{"formula": "Ga1 In4 Sb5", "sg": "R-3m", "xc": "PET-MAD-S 1.6 (machine-learned potential)", "bulk modulus B [GPa]": 52}
{"formula": "KZnP", "sg": "P-6m2", "case": "on the lattice of RbZnP", "xc": "PBEsol", "bulk modulus B [GPa]": 32}
{"formula": "In1 N4 Sc3", "sg": "R3m", "xc": "r²SCAN", "bulk modulus B [GPa]": 146}
{"formula": "Cr1 N2", "sg": "P63/mmc", "observed": "bulk modulus = 286 GPa (in situ high-pressure X-ray diffraction)", "xc": "PET-OMat-S (machine-learned potential)", "bulk modulus B [GPa]": 341}
{"formula": "tr3-CaSi2", "xc": "MACE-MPA-0 (machine-learned potential)", "bulk modulus B [GPa]": 72}
{"formula": "Pt1 Rh4 Si2", "sg": "R-3m", "xc": "HSE06", "bulk modulus B [GPa]": 225}
{"formula": "Sn4CGe3", "sg": "P3m1", "xc": "GFN1-xTB (tight binding)", "bulk modulus B [GPa]": 70}
{"formula": "Mn1 Mo1 V1 W1", "sg": "P42/mmc", "xc": "MACE-MPA-0 (machine-learned potential)", "bulk modulus B [GPa]": 269}
{"formula": "Pb1 S3 Sn1 Zn1", "sg": "P3m1", "xc": "PET-OMAD-S (machine-learned potential)", "remark": "doubtful: the cell is unstable against strain in DFT", "bulk modulus B [GPa]": 63}
{"formula": "Co2 Cr2 Fe3", "sg": "Cm", "xc": "MACE-MPA-0 (machine-learned potential)", "remark": "doubtful: it relaxed to a cell whose proportions differ from the given one's by over 8%", "bulk modulus B [GPa]": 178}
{"formula": "Al2 Na2 S3 Se1", "sg": "C2", "xc": "PET-MAD-S 1.6 (machine-learned potential)", "bulk modulus B [GPa]": 36}
{"formula": "Ir1 O6 Ru2", "sg": "P-3m1", "xc": "SevenNet-l3i5 (machine-learned potential)", "bulk modulus B [GPa]": 273}